Computed values

| Formula | Space group | System | Functional | Remark | Result | observed |
|---|---|---|---|---|---|---|
| Al3As2Sb | I-4m2, no. 119 | - | PBEsol | - | unit-cell parameter a 4.135 Å; unit-cell parameter c 17.51 Å; crystallographic density Dx 3.912 g cm⁻³; average nearest-neighbour interatomic distance 2.509 Å | - |
| CsMnNiF6 | Imma | - | PBE+U | - | unit-cell parameter a 7.264 Å; unit-cell parameter b 7.746 Å; unit-cell parameter c 10.32 Å | - |
| strontium titanium lead oxide Sr2TiPbO6 | P4/mmm, no. 123 | - | PBEsol | - | unit-cell parameter a 4.078 Å; unit-cell parameter c 8.109 Å; crystallographic density Dx 6.481 g cm⁻³; average nearest-neighbour interatomic distance 2.140 Å | - |
| europium gallium oxide Eu3GaO | Pm-3m, no. 221 | -1.5% uniaxial strain along [111] | PBE | - | unit-cell parameter a 4.940 Å; crystallographic density Dx 7.462 g cm⁻³; average nearest-neighbour interatomic distance 2.670 Å; smallest first-neighbour distance of europium 2.470 Å; longest Eu–neighbour distance in the first coordination sphere 2.470 Å; mean strain normal to the load axis 0.411 % | - |
| strontium zirconium tin oxide Sr2ZrSnO6 | P4/mmm, no. 123 | at 3 GPa | PBE | - | unit-cell parameter a 4.128 Å; unit-cell parameter c 8.191 Å; crystallographic density Dx 5.724 g cm⁻³; average nearest-neighbour interatomic distance 2.217 Å; smallest first-neighbour distance of tin 2.027 Å; longest Sn–neighbour distance in the first coordination sphere 2.064 Å | - |
| Cd2S2SeZn | P3m1, no. 156 | +1.2% uniaxial strain along [11-20] | PBE | - | unit-cell parameter a 4.142 Å; unit-cell parameter c 10.15 Å; crystallographic density Dx 4.731 g cm⁻³; average nearest-neighbour interatomic distance 2.483 Å; smallest first-neighbour distance of zinc 2.351 Å; longest Zn–neighbour distance in the first coordination sphere 2.530 Å | - |
| Zn2SeS | P3m1 | -2% uniaxial strain along [11-20] | PBEsol | - | unit-cell parameter a 3.883 Å; unit-cell parameter c 12.79 Å; crystallographic density Dx 4.877 g cm⁻³; average nearest-neighbour interatomic distance 2.353 Å; smallest first-neighbour distance of zinc 2.316 Å; longest Zn–neighbour distance in the first coordination sphere 2.442 Å | - |
| TaNbP2 | Pc | +1% biaxial strain in the (001) plane | PBEsol | - | unit-cell parameter a 4.735 Å; unit-cell parameter b 4.735 Å; unit-cell parameter c 6.068 Å; crystallographic density Dx 8.904 g cm⁻³; average nearest-neighbour interatomic distance 2.517 Å; smallest first-neighbour distance of tantalum 2.519 Å | - |
| alpha-tin | Fd-3m, no. 227 | - | PBE | - | unit-cell parameter a 6.656 Å; crystallographic density Dx 5.347 g cm⁻³; average nearest-neighbour interatomic distance 2.882 Å; smallest first-neighbour distance of tin 2.882 Å; longest Sn–neighbour distance in the first coordination sphere 2.882 Å | a = 6.491 Å (cubic (FCC lattice)), density = 5.77 g/cm³ (α (gray tin, diamond cubic)) |
| scandium indium oxide ScIn3O6 | R3, no. 146 | - | PBE | - | unit-cell parameter a 5.523 Å; unit-cell parameter c 14.71 Å; crystallographic density Dx 6.221 g cm⁻³; average nearest-neighbour interatomic distance 2.127 Å | - |
| lead zirconium titanium oxide Pb3Zr2TiO9 | Amm2, no. 38 | -1.5% biaxial strain in the (100) plane | r²SCAN | - | unit-cell parameter a 4.108 Å; unit-cell parameter b 17.16 Å; unit-cell parameter c 5.832 Å; crystallographic density Dx 8.046 g cm⁻³; average nearest-neighbour interatomic distance 2.062 Å; smallest first-neighbour distance of lead 2.377 Å | - |
| ClMgMnP | R3m, no. 160 | - | PBE+D3(BJ) | not the ground state | unit-cell parameter a 3.725 Å; unit-cell parameter c 18.77 Å; crystallographic density Dx 3.217 g cm⁻³; average nearest-neighbour interatomic distance 2.490 Å | - |
| thallium chloride | Cmcm, no. 63 | +0.5% biaxial strain in the (100) plane | PBEsol | - | unit-cell parameter a 4.169 Å; unit-cell parameter b 11.94 Å; unit-cell parameter c 4.687 Å; crystallographic density Dx 6.826 g cm⁻³; average nearest-neighbour interatomic distance 2.952 Å; smallest first-neighbour distance of thallium 2.952 Å | unstrained TlCl (cubic, Pm-3m): density = 7 g/cm³ (293 K) |
| KNaNiF4 | I4mm | - | PBEsol | - | unit-cell parameter a 3.961 Å; unit-cell parameter c 12.34 Å; crystallographic density Dx 3.374 g cm⁻³; average nearest-neighbour interatomic distance 2.105 Å | - |
| Gd2Ni8P | Amm2 | - | PBE+U | - | unit-cell parameter a 3.905 Å; unit-cell parameter b 16.22 Å; unit-cell parameter c 4.869 Å | - |
| C2N2TiW3 | P3m1, no. 156 | +1.6% uniaxial strain along [1-100] | PBEsol | - | unit-cell parameter a 2.913 Å; unit-cell parameter c 11.20 Å; crystallographic density Dx 13.29 g cm⁻³; average nearest-neighbour interatomic distance 2.157 Å; smallest first-neighbour distance of tungsten 2.134 Å; longest W–neighbour distance in the first coordination sphere 2.226 Å | - |
| ordered MgS0.5Se0.5 | P4/mmm, no. 123 | +0.75% uniaxial strain along [110] | PBEsol | - | unit-cell parameter a 3.773 Å; unit-cell parameter c 5.307 Å; crystallographic density Dx 3.509 g cm⁻³; average nearest-neighbour interatomic distance 2.653 Å; smallest first-neighbour distance of selenium 2.653 Å; longest Se–neighbour distance in the first coordination sphere 2.680 Å | - |
| C2SiTi | P63mc, no. 186 | -2% biaxial strain in the (0001) plane | PBEsol | - | unit-cell parameter a 3.157 Å; unit-cell parameter c 10.49 Å; crystallographic density Dx 3.667 g cm⁻³; average nearest-neighbour interatomic distance 1.905 Å; smallest first-neighbour distance of titanium 1.958 Å; longest Ti–neighbour distance in the first coordination sphere 2.102 Å | - |
| B2NP | C2/m, no. 12 | - | rVV10 | - | unit-cell parameter a 14.85 Å; unit-cell parameter b 2.842 Å; unit-cell parameter c 5.058 Å; crystallographic density Dx 2.172 g cm⁻³; average nearest-neighbour interatomic distance 1.566 Å; conventional-cell β 107.4 degrees | - |
| indium gallium aluminum nitride InGaAl4N6 | Cm, no. 8 | -1.5% uniaxial strain along [010] | PBEsol | - | unit-cell parameter a 11.73 Å; unit-cell parameter b 3.138 Å; unit-cell parameter c 7.614 Å; crystallographic density Dx 4.615 g cm⁻³; average nearest-neighbour interatomic distance 1.910 Å; smallest first-neighbour distance of nitrogen 1.863 Å | - |
| PbSnZr2O6 | P4/mmm | - | PBE | - | unit-cell parameter a 4.180 Å; unit-cell parameter c 8.361 Å; crystallographic density Dx 6.869 g cm⁻³; average nearest-neighbour interatomic distance 2.261 Å | - |
| ordered Sn0.5Ge0.5 | P-3m1, no. 164 | - | PBEsol | - | unit-cell parameter a 4.284 Å; unit-cell parameter c 7.204 Å; crystallographic density Dx 5.550 g cm⁻³; average nearest-neighbour interatomic distance 2.612 Å; shortest Sn nearest-neighbor distance 2.651 Å | - |
| Ag2C4N4S4Zn | C2/c, no. 15 | -1.5% uniaxial strain along [100] | PBEsol | - | unit-cell parameter a 19.18 Å; unit-cell parameter b 7.853 Å; unit-cell parameter c 8.019 Å; crystallographic density Dx 2.835 g cm⁻³; average nearest-neighbour interatomic distance 1.526 Å; smallest first-neighbour distance of carbon 1.175 Å | - |
| hafnium vanadium oxide HfV3O8 | Immm, no. 71 | at 3 GPa | PBE | - | unit-cell parameter a 5.908 Å; unit-cell parameter b 6.493 Å; unit-cell parameter c 6.578 Å; crystallographic density Dx 6.045 g cm⁻³; average nearest-neighbour interatomic distance 1.939 Å; mean V-site bond distance (CN = 6) 1.939 Å | - |
| indium gallium aluminum antimonide InGa2Al3Sb6 | Pm, no. 6 | - | r²SCAN | - | unit-cell parameter a 7.618 Å; unit-cell parameter b 4.405 Å; unit-cell parameter c 10.78 Å; crystallographic density Dx 4.891 g cm⁻³; average nearest-neighbour interatomic distance 2.674 Å; conventional-cell β 90.02 degrees | - |
| ordered Cd0.25Zn0.75S | Pm, no. 6 | -0.8% biaxial strain in the (100) plane | PBEsol | - | unit-cell parameter a 6.382 Å; unit-cell parameter b 3.821 Å; unit-cell parameter c 6.669 Å; crystallographic density Dx 4.460 g cm⁻³; average nearest-neighbour interatomic distance 2.334 Å; smallest first-neighbour distance of zinc 2.287 Å | - |
| ordered AlP0.5As0.5 | P3m1, no. 156 | - | PBEsol | - | unit-cell parameter a 3.933 Å; unit-cell parameter c 19.40 Å; crystallographic density Dx 3.064 g cm⁻³; average nearest-neighbour interatomic distance 2.399 Å; smallest first-neighbour distance of phosphorus 2.378 Å; longest P–neighbour distance in the first coordination sphere 2.394 Å | - |
| Cd2MgS2Se | P3m1, no. 156 | - | PBEsol | - | unit-cell parameter a 4.144 Å; unit-cell parameter c 10.13 Å; crystallographic density Dx 4.323 g cm⁻³; average nearest-neighbour interatomic distance 2.505 Å; smallest first-neighbour distance of cadmium 2.523 Å; longest Cd–neighbour distance in the first coordination sphere 2.631 Å | - |
| intermetallic Mg8Sc2Fe | P4/mmm, no. 123 | - | PBE | - | unit-cell parameter a 4.594 Å; unit-cell parameter c 11.61 Å | - |
| O6Se2Ti | P21/c, no. 14 | - | PBE | - | unit-cell parameter a 4.895 Å; unit-cell parameter b 8.476 Å; unit-cell parameter c 7.119 Å; crystallographic density Dx 3.681 g cm⁻³; average nearest-neighbour interatomic distance 1.746 Å; conventional-cell β 112.8 degrees | a = 4.741, b = 8.255, c = 6.755 Å (crystal structure determination, on the paper's own axes) |
| molybdenum | - | - | PBE | - | unit-cell parameter a 3.159 Å; crystallographic density Dx 10.10 g cm⁻³; average nearest-neighbour interatomic distance 2.736 Å; shortest Mo nearest-neighbor distance 2.736 Å | a = 3.147 Å (bcc, standard value), density = 10.2 g/cm³ (bcc, 298 K) |
| monoclinic hafnium oxide | - | - | PBE | - | unit-cell parameter a 5.146 Å; unit-cell parameter b 5.197 Å; unit-cell parameter c 5.338 Å; crystallographic density Dx 9.933 g cm⁻³; average nearest-neighbour interatomic distance 2.079 Å; conventional-cell β 99.60 degrees | a = 5.116, b = 5.172, c = 5.295 Å (on the paper's own axes), density = 10.108 g/cm³ (monoclinic, baddeleyite type, 298 K, X-ray density) |